With MACE-MPA-0 (machine-learned potential), we obtain for Au2Ca2AsSb (P3m1) (remark: without LO-TO splitting) a top zone-centre optical mode of 179 1/cm.
With PBEsol, we obtain for Bi2Si3O9 (P63/m) ((10-10)-plane biaxial strain: +0.75%) a cell volume per atom of 13.9 Å³/atom.
Calculations on CdCu2Sr2Ge3 (Amm2) with PET-OMAD-S (machine-learned potential) yield a lowest zone-center optical phonon frequency (negative if imaginary) of 45.86 1/cm.
Calculations on SrO2 (I4/mmm) (under 12 GPa pressure) with LDA yield a cell volume per atom of 11.9 Å³/atom. In experiments on SrO2 (I4/mmm) at ambient pressure, the volume is 13.76 Å³/atom (diffraction).
With SevenNet-l3i5 (machine-learned potential), we obtain for yavapaiite-type SrGeP2O8 (C2/m) ((001)-plane biaxial strain: +1.2%) a strain-induced change in total energy of 2.333 meV/atom and an average in-plane normal stress (+ tensile, − compressive) of 2.411 GPa.
With N12, we obtain for ErNiSb (F-43m) (on the lattice of ErNiBi) a DOS near EF (about ±0.2 eV) of 2.868 states/eV per atom, a ⟨vF⟩ of 0.651 10⁵ m/s, a spin polarization ratio near the Fermi energy of -88.53 % and a highest spin moment of any atom of 2.480 μB.
With OFR2, we obtain for AlIn2Sb3 (I4/mmm) (-1.5% [110] uniaxial strain) a DOS near EF (about ±0.2 eV) of 0.586 states/eV per atom.
With SevenNet-l3i5 (machine-learned potential), we obtain for Pb3Sn2Si3 (Amm2) a Hill-averaged shear modulus GH of 13.04 GPa, a modulus of elasticity (Hill average) of 35.67 GPa, a Poisson's ratio (Hill) of 0.367, a speed of sound (longitudinal, polycrystalline) of 3.213 km s⁻¹, a transverse wave speed cT in a polycrystalline solid of 1.471 km s⁻¹ and a Debye temperature (elastic) of 154.7 K.
With PET-OMAD-S (machine-learned potential), we obtain for Mo2V4Zr2Si3Ge (C2) a cell volume per atom of 14.9 Å³/atom.
With mTASK, we obtain for Co2Ru3Mn (Amm2) a DOS near EF (about ±0.2 eV) of 1.042 states/eV per atom.
Calculations on Ca2Si3O8 (C2/m) ((001)-plane biaxial strain: +1%) with HSE06 yield a calculated minimum direct band gap of 6.566 eV, a median photon energy of the optical transitions of 14.78 eV, a strain-induced change in total energy of 1.399 meV/atom and an average in-plane normal stress (+ tensile, − compressive) of 2.334 GPa.
With r2SCAN+rVV10, we obtain for Cu6MgGe (P4/mmm) a heat of formation of -0.01 eV per atom.
With WC, we obtain for SnMg2O3 (P2/m) (remark: doubtful: the gap is so narrow that the bands may be crossed or inverted) a calculated minimum direct band gap of 0.321 eV.
Calculations on Mn3CdSe2Te2 (R3m) (under 1 GPa pressure) with HISS (remark: not the ground state) yield a highest spin moment of any atom of 4.638 μB.
With PBEsol, we obtain for TiB12 (Fm-3m) (on the lattice of HfB12) a bulk elastic modulus of 220 GPa.
With HSE06, we obtain for L12 CrPt3 (Pm-3m) a cell volume per atom of 14.8 Å³/atom. When it is measured, the volume is 14.52 Å³/atom (diffraction).
With HSE06, we obtain for PbCdO3 (R-3) (in the unit cell of CdSnO3) a calculated minimum direct band gap of 1.529 eV.
With rVV10, we obtain for C10H6Ga2F4N4 (C2/m) (+1.5% [001] uniaxial strain) a cell volume per atom of 11.8 Å³/atom.
Calculations on Ni9ScMg2 (R-3m) ((0001)-plane biaxial strain: +1%) with r²SCAN yield a net magnetization of 0.24 μ_B/atom.
With LDA, we obtain for SnAg4Sb (P4mm) a cell volume per atom of 19.4 Å³/atom.
Calculations on chalcopyrite SnCdAs2 ((110)-plane biaxial strain: -0.75%) with PBEsol yield an out-of-plane strain ε⊥ for the (110) orientation of 0.603 %.
With r²SCAN, we obtain for ordered Zr0.5Ti2.5O4 (Cmmm) a cell volume per atom of 10.4 Å³/atom.
Calculations on Pd2Nb5 (I4/mmm) with MACE-MPA-0 (machine-learned potential) yield a lowest zone-center optical phonon frequency (negative if imaginary) of 68.62 1/cm.
With WC, we obtain for RbLaS2 (R-3m) a directionally averaged hole effective mass (harmonic mean) of 0.761 m_e.